Task: estimate the DFT (LDA) result for CdP2 (R3m).
Answer: volume 20.0 Å³ per atom
In experiments on CdP2 (Pna21), the volume is 23.07 Å³/atom (diffraction).

Task: estimate the DFT-PBEsol result for Ag2CdGeS2Se2 (Fmm2).
Answer: volume 23.9 Å³ per atom